Pr5B2C5 (P4/ncc): calculated and measured properties

### Volume
| source | value | notes |
|---|---|---|
| expt. | 16.31 Å³/atom | 293 K, diffraction |
| r2SCAN | 17.43 Å³/atom | calculated |